Computed values

Pd3Co4 (space group I4/mmm), (107) surface plane by r2SCAN meta-GGA -> work function Φ 4.82 eV
BeNa3H5 (space group I4/mcm) by HSE06 hybrid DFT -> computed band-gap energy 4.94 eV
rock salt strontium telluride (space group Fm-3m) by AFQMC on cohesion (against r2SCAN+rVV10) -> change in cohesive energy on going from DFT to auxiliary-field QMC -0.22 eV per atom
NaTlS3 (space group Cm), (110) surface by r2SCAN+rVV10 -> surface energy per unit area 0.29 J/m²
CoTeO4 (space group P2_1/c) by r2SCAN meta-GGA -> theoretical density 6.24 g cm⁻³, formation energy ΔEcp relative to the most competing phases 22 meV atom⁻¹, cohesive energy of the solid 4.20 eV per atom
CaFe2O4-type Rh2NaO4 by r2SCAN meta-GGA -> heat of formation -1.23 eV per atom
AlGeSe (space group R-3m) by rev-vdW-DF2 -> computed band-gap energy 0.57 eV
Ag3P11 (space group Cm) by derived from r2SCAN and from the RPA on the volume (on r2SCAN's orbitals) -> RPA contraction 0.9 %
Sr2AsI (space group R-3m) by diffusion Monte Carlo on cohesion (with LDA's fixed nodes, against r2SCAN+rVV10) -> diffusion Monte Carlo correction to the cohesive energy -0.17 eV per atom
Ti3MgO6 (space group R-3) by r2SCAN+U -> ideal strength τ_max for (001)[100] shear 12.41 GPa, shear strain at peak stress 18 %
Te2Se (space group P6_3mc) by HSE06 hybrid DFT -> computed band-gap energy 0.80 eV
ThMoC2 (space group Pnma) by r2SCAN meta-GGA -> G-modulus 116 GPa, Young's modulus 297 GPa
Sr2BN2F (space group Pnma) by derived from diffusion Monte Carlo on cohesion (with LDA's fixed nodes) and from the RPA on formation and cohesion (on r2SCAN's orbitals) -> RPA underestimation of the cohesive energy 0.18 eV per atom
ZnCoFe4O8 (space group F-43m) by r2SCAN+U -> largest site-resolved magnetic moment 4.01 μB, magnetization 1.31 T, lowest energy among non-FM spin configurations, referenced to FM -57 meV per magnetic atom; vs experiment: Co0.5Zn0.5Fe2O4 (alloy, Fd-3m): saturation moment per atom = 0.8286 μB (nanostructure, 4 K, VSM to 10 T)
GaCu2BSe4 (space group I-4) by r2SCAN meta-GGA -> incompressibility 81 GPa
HfSbTe (space group C2/m) by HSE06 hybrid DFT -> computed band-gap energy 0.00 eV